DFT results

## HfZrVRe3 [P63mc]
GGA-PBE results
density of states within about 0.4 eV of the Fermi level: 0.787 states/eV per atom
energy of mixing from Hf2VRe3 and Zr2VRe3 in the P63/mmc structure: -0.158 meV/atom

## tetragonal SnHfO4(100) surface [P-42_1m], 4.8 Å slab
MACE-MPA-0 (machine-learned potential) results
surface energy: 1.1 J/m2

## cubic metallic rhodium [Fm-3m], substitutional iron (FeRh), x_Fe = 12.5%
AM05 results
density of states within about 0.4 eV of the Fermi level: 1.282 states/eV per atom
spin polarisation near the Fermi level: 11.15 %
net spin moment of the cell: 3.712 μB
largest spin moment on one atom: 2.960 μB

## monoclinic ordered Ge0.25Si0.75 [Pm], neutral missing silicon atom (VSi) (site 1 of 9), 24 atoms per supercell
r²SCAN results
calculated gap between filled and empty levels: 0.000 eV

## rhombohedral ordered In0.5Ga0.5S [R3m], sheet, 2-layer stack
PBE+D3(BJ) results
remark: doubtful
ionization potential: 6.3 eV

## CdSb-type zinc monoarsenide(010) surface, 7.3 Å slab
MACE-MPA-0 (machine-learned potential) results
surface energy: 0.5 J/m2

## orthorhombic Al2Ga2P3N [Fmm2]
HSE06@PBE results
calculated band gap: 1.9 eV

## A15 trimolybdenum silicide [Pm-3n], neutral nitrogen interstitial (N_i), Si-rich limit, 32-atom supercell
r²SCAN results
remark: doubtful: it includes the strain energy of another functional's geometry
formation energy: 2.8 eV

## AuSb2 [Pa-3]
GGA-PBE results
density of states within about 0.4 eV of the Fermi level: 0.426 states/eV per atom

## WMoS2Te2 [P3m1], As substituting for Te (next to 3 W), 1 in 8
PW91 results
calculated gap between filled and empty levels: 0.000 eV

## PtPdSe2S2, sheet
r²SCAN results
calculated band gap: 1.5 eV

## orthorhombic Co2MoHfSi2 [Pmn2_1]
WC results
remark: doubtful: the average over energy may be far from the value at the Fermi level itself, and can even change the other way
density of states within about 0.4 eV of the Fermi level: 0.624 states/eV per atom

## rhombohedral AlBN2(11-20) surface [R3m], 7.1 Å slab
SevenNet-0 (machine-learned potential) results
surface energy: 1.1 J/m2

## In2SiGeO7 [Imma]
GGA-PBE results
transverse speed of sound in a polycrystal: 3.558 km/s
elastic Debye temperature: 543.7 K

## orthorhombic ZnHg2Te3 [Imm2]
TPSS results
remark: doubtful: it includes the strain energy of another functional's geometry
formation energy: -0.2 eV/atom

## tetragonal In2Ba4S5Te2 [P4/mbm]
PBE0@PBE results
calculated smallest direct gap: 3.589 eV

## Ge3Si3N8 [P-6], neutral Si vacancy, 28-atom cell, from the pure elements
r²SCAN results
formation energy: 12.0 eV

## tetragonal PbCd2O4 [I4/mmm]
GGA-PBEsol results
density of states within about 0.4 eV of the Fermi level: 0.091 states/eV per atom

## rhombohedral ordered GaP0.6As0.4 [R3m]
DFT-LDA results
hole mass (harmonic mean over directions): 0.145 m_e

## rutile GeO2 [P42/mnm], (100) surface, 6.7 Å film
HSE06@PBE results
calculated band gap: 3.8 eV
measured: bulk GeO2 (rutile, P42/mnm): band gap 4.68 eV (10 K, optical absorption)

## monoclinic TaZrHfS6 [Cm], sheet, layer count 1
PBE+D3(BJ) results
cleavage energy: 0.5 J/m2

## fcc palladium(110) surface, 9.6 Å slab
GGA-PBE results
density of states within about 0.2 eV of the Fermi level: 2.247 states/eV per atom

## trigonal palladium thiophosphate [P-3m1], silicon on the phosphorus site (SiP), 1 of 4 replaced
DFT-LDA results
remark: doubtful: it includes the strain energy of another functional's geometry
substitution energy: -0.2 eV

## trigonal AuMg3(0001) surface [P-3c1], 8.6 Å slab
PET-OMat-S (machine-learned potential) results
surface energy: 0.8 J/m2

## monoclinic MoSnS4 [Cm]
PBE+D3(BJ) results
mean spacing of the layers: 5.593 Å

## rhombohedral copper chromium disulfide [R3m]
GGA-PBEsol results
volume: 16 Å³/atom
measured: volume 16.35 Å³/atom (300 K, diffraction)

## orthorhombic digold trioxide(010) surface [Fdd2], 6.4 Å slab
GGA-PBEsol results
ionization potential: 6.5 eV

## zinc-blende cadmium(II) sulfide [F-43m]
RPBE+D3 results
volume: 25 Å³/atom
measured: volume 24.81 Å³/atom (diffraction)

## trigonal SnMg2S3 [P-3m1]
GGA-PBEsol results
volume: 20 Å³/atom

## Ag2Cu3Se4 [P-43m], Ca substituting for Ag (site 1 of 2), 1 in 8
GGA-PBEsol results
lattice constant a: 5.773 Å
mean distance from the doped site to its 4 nearest neighbours: 2.572 Å
change in volume per atom: 1.766 %

## RbZnBr3 [P63/mmc]
GGA-PBEsol results
calculated smallest direct gap: 3.110 eV

## trigonal NiCoFe(11-20) surface [P3m1], 4.0 Å slab
EAM (force field) results
surface energy: 1.8 J/m2